Computed values

Calculations on triclinic copper metavanadate in P-1 (uniaxially strained by -2% along [001]) with DFT-PBEsol yield a hole mass (harmonic mean over directions) of 3.957 m_e, a largest spin moment on one atom of 0.559 μB, an energy relative to the unstrained cell of 0.885 meV/atom and a uniaxial stress, positive in tension of -1.113 GPa. In experiments on CuV2O6 (P-1), the ordered moment is 0.72 μB (for Cu, assuming one of two possible magnetic structures, extrapolated to 0 K, by neutron diffraction, on a powder). Calculations on monoclinic ordered Mg2Sn0.25Si0.75O4 in Pm with mTASK yield a hole mass (harmonic mean over directions) of 2.359 m_e and a median energy of the optical transitions of 15.25 eV. With DFT (LDA), we obtain for monoclinic ordered Mg0.5Zn0.5WO4 in P2 a hole mass (harmonic mean over directions) of 2.136 m_e. With EV93, we obtain for orthorhombic ordered Ba0.5Ca0.5Al2Se2Te2 in C222 a hole mass (harmonic mean over directions) of 0.689 m_e. With DFT-r2SCAN, we obtain for tetragonal SrMoS4 in I41/amd ((001) in-plane biaxial strain of +4.5%) a hole mass (harmonic mean over directions) of 2.040 m_e, an energy relative to the unstrained cell of 14.36 meV/atom and a mean in-plane stress, positive in tension of 1.590 GPa. Calculations on LiNb13O33 in C2/m (+1.5% shear strain between [100] and [010]) with BEEF-vdW (remark: doubtful: the cells may differ in a second way, such as a distortion that only some of them made, so their differences needn't come from the stated change) yield a hole mass (harmonic mean over directions) of 8.089 m_e. With DFT-PBEsol, we obtain for hexagonal MgSc2SnO6 in P-6m2 a hole mass (harmonic mean over directions) of 1.201 m_e. Calculations on triclinic CdPb5S2Se4 in P1 with DFT-PBEsol (remark: doubtful) yield a hole mass (harmonic mean over directions) of 0.204 m_e. With vdW-DF-C09, we obtain for BaTiO3 in Amm2 a hole mass (harmonic mean over directions) of 1.138 m_e. Calculations on rhombohedral Li2MgBeN2 in R3m with DFT-PBEsol yield a hole mass (harmonic mean over directions) of 0.762 m_e. Calculations on TlPbIBr2 in Cmc21 with DFT-PBEsol (remark: doubtful) yield a hole mass (harmonic mean over directions) of 0.689 m_e. Calculations on trigonal NaCaSbCl6 in P312 with TASK (remark: doubtful) yield a hole mass (harmonic mean over directions) of 2.207 m_e. With rVV10, we obtain for C3H5N3O8 in Cmc21 (-1.5% biaxial strain in the (001) plane) (remark: doubtful) a hole mass (harmonic mean over directions) of 6.388 m_e. With SG4, we obtain for triclinic Li2ZnBr2I2 in P1 a hole mass (harmonic mean over directions) of 1.075 m_e. Calculations on monoclinic PbZrSi2O7 in C2 (using the CaZrSi2O7 cell parameters) with DFT-HSE06 (remark: doubtful) yield a hole mass (harmonic mean over directions) of 1.747 m_e. With WC, we obtain for tetragonal Au2ZnSiS4 in I-4 (remark: doubtful) a hole mass (harmonic mean over directions) of 0.879 m_e.